Simulation summary

r²SCAN run on cubic F6 Y1 Zr1 (Fm3̄m) (remark: without LO-TO splitting) finished: top optical phonon = 530 cm-1
PBEsol run on rhombohedral Ag1 Sc1 Se1 Te1 (R3̄m), at a pressure of 0.5 GPa (remark: doubtful) finished: static permittivity = 25.9
PET-OMat-S (machine-learned potential) run on TiNi4Al5 (P4/mmm) finished: bulk modulus = 145 GPa
HSE06 run on tetragonal Ni3 Rh1 Zn4 (P4/mmm) finished: density of states within about 0.2 eV of the Fermi level = 0.190 states/eV per atom, shear modulus (Hill average) = 76.51 GPa, Young's modulus (Hill average) = 198.2 GPa, elastic constant C11 = 288.9 GPa, elastic constant C12 = 63.36 GPa, elastic constant C13 = 129.3 GPa
PET-OMAD-S (machine-learned potential) run on ScAl7N8 (P3m1) finished: volume = 10.9 Å³/atom
PET-OMat-S (machine-learned potential) run on tetragonal Au1 Nb1 Rh1 (I4mm) finished: volume = 16.7 Å³/atom
rVV10 run on triclinic Bi1 O4 P4 Sb3 (P1) finished: lowest optical phonon at the zone centre (negative if imaginary) = 39.91 cm⁻¹
mTASK run on SrNiF6 (R-3m), -1.5% biaxial strain in the (11-20) plane finished: calculated smallest direct gap = 2.515 eV
evGW0@r2SCAN run on rhombohedral Mg5 Se4 Te1 (R3m) finished: calculated smallest direct gap = 3.312 eV
r²SCAN run on rhombohedral Ba1 O6 Se2 Sr1 (R3̄) (remark: without LO-TO splitting) finished: top optical phonon = 794 cm-1
HSE03 run on tetragonal Ir1 Pd3 Sc4 (P4/mmm) finished: calculated band gap = 0.00 eV
PBEsol run on trigonal N3 Ta1 V1 Zr1 (P3) finished: volume = 10.9 Å³/atom
PET-OMat-S (machine-learned potential) run on CoNi2Cd3 (P4/mmm) (remark: without LO-TO splitting) finished: top optical phonon = 200 cm-1
HSE06 run on rock-salt HfC, (111) plane strained biaxially by +3% finished: calculated band gap = 0.00 eV
LDA (VWN) run on LaHfNi (P4/nmm) finished: calculated band gap = 0.00 eV
HSE06+D3(BJ) run on trigonal Cl2 Sr2 Te1 (P3̄m1) finished: calculated band gap = 3.85 eV
PET-MAD-S 1.6 (machine-learned potential) run on rhombohedral Au1 Bi2 Ga1 (R3m), at a pressure of 3 GPa finished: volume = 30.2 Å³/atom
r²SCAN run on cubic Ga1 Re3 (Fm3̄m) finished: calculated band gap = 0.00 eV
LDA run on 2H-SnS₂ (P3̄m1), applied [0001]–[112̄0] shear of +0.75% (remark: doubtful: it relaxed to a cell whose proportions differ from the given one's by over 8%) finished: energy relative to the unstrained cell = 0.066 meV/atom, shear stress = 0.126 GPa
HSE06 run on tetragonal C4 Ge1 Pb5 (I4̄m2) finished: density of states within about 0.2 eV of the Fermi level = 0.119 states/eV per atom
vdW-DF-cx run on BeCdZn2S4 (Amm2) (remark: doubtful: it includes the strain energy of another functional's geometry) finished: energy of formation = -0.83 eV/atom
HSEsol run on tetragonal Ge2 Ti1 (I4/mmm), lattice parameters set to MoGe₂ values finished: calculated band gap = 0.00 eV; vs lab value: unstrained Ge2 Ti1 (Fddd): band gap = 0 eV (metallic, no gap)
MACE-MPA-0 (machine-learned potential) run on trigonal Cu2 Eu3 Mg2 P4 (P3̄m1) finished: energy of formation = -0.94 eV/atom
HSE12s run on trigonal Al2 N1 Ti6 (P3̄m1) finished: density of states within about 0.2 eV of the Fermi level = 0.719 states/eV per atom
PBEsol run on triclinic O6 Ta1 V1 Zn1 (P1) finished: bulk modulus = 28 GPa
SOGGA11 run on trigonal Ge1 O6 Si1 Sn1 (P312) (remark: without LO-TO splitting) finished: top optical phonon = 748 cm-1
PBEsol run on hexagonal C2 Cd1 P1 Ti4 (P6̄m2) finished: volume = 13.4 Å³/atom
HSE06 run on rhombohedral Cl6 Cu2 In1 Tl1 (R3̄), at a pressure of 2 GPa finished: calculated band gap = 3.13 eV
r²SCAN run on Li4CuNCl2 (Immm) finished: volume = 15.6 Å³/atom
r²SCAN run on TaAgAl (Imma) finished: lattice constant a = 5.195 Å, lattice constant b = 5.225 Å, lattice constant c = 7.187 Å, density = 10.75 g/cm³, mean distance to the nearest neighbour = 2.701 Å
HSE06 run on CrB-type CaSi, [100] axis strained by -3%, remaining dimensions unchanged finished: lowest optical phonon at the zone centre (negative if imaginary) = 156.0 cm⁻¹
PET-OMAD-S+D3(BJ) (machine-learned potential) run on monoclinic HfO₂ finished: volume = 11.1 Å³/atom; vs lab value: volume = 11.53 Å³/atom (diffraction)